Computed values

Zn5S3Se2 (R3m) by GGA-PBEsol -> lattice constant a 3.860 Å, lattice constant c 47.43 Å, density 4.729 g/cm³, mean distance to the nearest neighbour 2.347 Å, shortest distance between two atoms 2.317 Å
Ni3Zr3Sb4 (I-43d), Au-on-Ni substitution, site fraction 1/12 by r²SCAN -> lattice constant a 9.141 Å, mean distance from the doped site to its 8 nearest neighbours 2.802 Å, change in volume per atom 1.602 %
AlGa2N3 (P6_3mc), Si-on-Ga substitution (site 1 of 2), site fraction 1/12 by GGA-PBE -> lattice constant a 3.187 Å, lattice constant c 15.53 Å, mean distance from the doped site to its 4 nearest neighbours 1.790 Å, change in volume per atom -0.025 %
AuIrTi6 (Pm-3), Li-on-Au substitution, site fraction 1/4 by GGA-PBEsol -> lattice constant a 4.996 Å, mean distance from the doped site to its 12 nearest neighbours 2.827 Å, change in volume per atom 0.132 %
rocksalt HfC by DFT-LDA -> lattice constant a 4.578 Å, density 13.19 g/cm³, mean distance to the nearest neighbour 2.289 Å, shortest distance between two atoms 2.289 Å [experiment: a = 4.638 Å (fcc), density 12.3 g/cm³ (fcc)]
NaInS2 (R-3m) by GGA-PBEsol -> lattice constant a 3.800 Å, lattice constant c 19.89 Å, density 4.045 g/cm³, mean distance to the nearest neighbour 2.694 Å, shortest distance between two atoms 2.634 Å [experiment: a = 3.803, c = 19.89 Å (powder, X-ray diffraction)]
zincblende GaP, As-on-P substitution, site fraction 1/16 by GGA-PBE -> lattice constant a 5.524 Å, mean distance from the doped site to its 4 nearest neighbours 2.458 Å, change in volume per atom 0.791 %
PtSnS4 (Imma) by GGA-PBEsol -> lattice constant a 7.107 Å, lattice constant b 7.313 Å, lattice constant c 10.10 Å
YNa3Cl6 (R-3) by GGA-PBEsol -> lattice constant a 7.033 Å, lattice constant c 18.50 Å, density 2.330 g/cm³, mean distance to the nearest neighbour 2.666 Å, shortest distance between two atoms 2.621 Å [experiment: a = 6.973, c = 18.684 Å (diffraction structure refinement)]
Sn7Ge (P-43m), P-on-Ge substitution, site fraction 1/4 by GGA-PBE -> lattice constant a 6.549 Å, mean distance from the doped site to its 4 nearest neighbours 2.702 Å, change in volume per atom 0.051 %
HfTiN2 (P4/mmm), C substituting for N (next to 4 Hf and 2 Ti), 1 in 16 by GGA-PBE -> lattice constant a 3.134 Å, lattice constant c 4.416 Å, mean distance from the doped site to its 6 nearest neighbours 2.191 Å, change in volume per atom 0.469 %
NbTaC2 (P-6m2) by GGA-PBE -> lattice constant a 3.708 Å, lattice constant c 4.423 Å, density 9.392 g/cm³, mean distance to the nearest neighbour 2.141 Å, shortest distance between two atoms 2.141 Å
rocksalt YP, Zr-on-Y substitution, 6.25% Zr substitution by r²SCAN -> lattice constant a 5.652 Å, mean distance from the doped site to its 6 nearest neighbours 2.737 Å, change in volume per atom -1.567 %
BiTeI (P6_3mc), S-on-I substitution, site fraction 1/8 by r2SCAN+D3(BJ) -> lattice constant a 4.329 Å, lattice constant c 13.98 Å, mean distance from the doped site to its 3 nearest neighbours 2.781 Å, change in volume per atom -2.139 %
Pb2SSe (P4/nmm) by r²SCAN -> lattice constant a 4.298 Å, lattice constant c 12.18 Å, density 7.758 g/cm³, mean distance to the nearest neighbour 2.992 Å, shortest distance between two atoms 2.960 Å
cubic Na3SbSe4, P-on-Se substitution, site fraction 1/16 by GGA-PBEsol -> lattice constant a 7.383 Å, mean distance from the doped site to its nearest neighbour 2.431 Å, change in volume per atom -0.954 %
Ge2PBr, sheet by GGA-PBEsol -> lattice constant a 3.724 Å, lattice constant b 4.430 Å, height between the outermost atoms 8.464 Å
Al (Fm-3m) by GGA-PBEsol -> lattice constant a 4.014 Å, density 2.771 g/cm³, mean distance to the nearest neighbour 2.838 Å, shortest distance between two atoms 2.838 Å [experiment: a = 4.049 Å (fcc, powder XRD), density 2.6989 g/cm³ (293 K, 99.996% purity)]
orthorhombic MgSiN2 (Pna2_1) by GGA-PBEsol -> lattice constant a 5.276 Å, lattice constant b 6.472 Å, lattice constant c 4.994 Å [experiment: a = 5.282, b = 6.459, c = 4.986 Å (293 K, powder XRD, on the paper's own axes)]
Al2YLaO6 (R32), Sn-on-Al substitution, site fraction 1/8 by GGA-PBE -> lattice constant a 5.443 Å, lattice constant c 13.21 Å, mean distance from the doped site to its 6 nearest neighbours 2.165 Å, change in volume per atom 4.549 %
LiSnCl3 (R3c) by GGA-PBE -> lattice constant a 7.010 Å, lattice constant c 18.45 Å
GaAl3In4Se12 (R3) by GGA-PBE -> lattice constant a 6.757 Å, lattice constant c 36.22 Å
HfZrBa2O6 (P4/mmm) by r²SCAN -> lattice constant a 4.191 Å, lattice constant c 8.383 Å, density 7.222 g/cm³, mean distance to the nearest neighbour 2.265 Å, mean distance from Hf to its 6 nearest neighbours 2.092 Å
ZrTi2Cr2N5 (R3m) by GGA-PBEsol -> lattice constant a 3.019 Å, lattice constant c 35.97 Å